Calculated properties

CoNi2, (001)-oriented film, t ≈ 10 Å, outermost Ni atoms replaced with Pt; DFT-PBEsol; theoretical VBM–CBM gap: 0.00 eV
CaPb4S5 (Immm), (010) surface, 8.8 Å film; DFT (LDA); ionization potential: 4.69 eV
PuOsB4 (Cmmm), neutral Pu vacancy, 24-atom cell; DFT (LDA) (remark: not the ground state); mean density of states in a window of roughly ±0.4 eV centred on EF: 0.779 states/eV per atom; spin polarization near the Fermi level: 72.98 %; total spin moment per cell: 12.79 μB; largest local spin magnetic moment μ_spin: 3.986 μB
C6Cr23 (Fm-3m, No. 225), point defect Al_Cr (4-fold site), site fraction 1/23; DFT-PBEsol; energy of substitution: 0.08 eV
S3Sb2Sc2Te3 (Pm, No. 6); DFT (LDA) (remark: doubtful: the gap is so narrow that the bands may be crossed or inverted); theoretical VBM–CBM gap: 0.14 eV
AsS2Sn6Te3 (010) surface (C2/m, No. 12), 6.4 Å slab; DFT-HSE06 (remark: doubtful: it includes the strain energy of another functional's geometry); surface energy per unit area: 0.31 J/m2
wurtzite-stannite Cu2HgS4Si, point defect Zr_Hg, site fraction 1/4; DFT-HSE06; average bond length at the dopant site (4 nearest neighbors): 2.507 Å; change in cell volume per atom: 0.819 %
Fe2LaNP (Cmcm, No. 63); DFT-PBEsol; mean density of states in a window of roughly ±0.4 eV centred on EF: 0.783 states/eV per atom; isotropic shear modulus μ (Hill approximation): 100.4 GPa; Young's modulus (Voigt–Reuss–Hill average): 256.4 GPa; ν (Hill average): 0.277; longitudinal sound velocity vl (polycrystalline): 6.586 km/s; polycrystalline transverse sound velocity: 3.658 km/s
La2Sr (10-10) surface (P-3m1, No. 164), 16.4 Å slab; DFT-PBEsol; surface energy per unit area: 0.66 J/m2
At2Pb (R-3m, No. 166), free-standing 2D crystal, 1-layer-thick film; DFT (LDA); theoretical direct band gap: 2.340 eV
tetragonal barium peroxide (I4/mmm, No. 139); DFT-HSE06; atomic volume: 16.5 A^3/atom [observed: volume 16.52 Å³/atom (diffraction)]
Na2GaBO4 (I-4); HSE03; atomic volume: 10.7 A^3/atom
Hf2O8SnZr (P-42m, No. 111); AM05; atomic volume: 11.1 A^3/atom
CuNi2Ru (P4/mmm, No. 123); DFT-HSE06; mean density of states in a window of roughly ±0.2 eV centred on EF: 0.568 states/eV per atom; ⟨vF⟩: 4.838 10⁵ m/s
Ru2WZn (110) surface (Fm-3m, No. 225), 4.3 Å slab; vdW-DF3-opt1; mean density of states in a window of roughly ±0.2 eV centred on EF: 0.898 states/eV per atom
InAl2P2Sb (Cm), Se substituting for P (next to 3 Al and 1 In), 1 in 12; DFT-HSE06 (remark: doubtful: it includes the strain energy of another functional's geometry); energy of substitution: 0.68 eV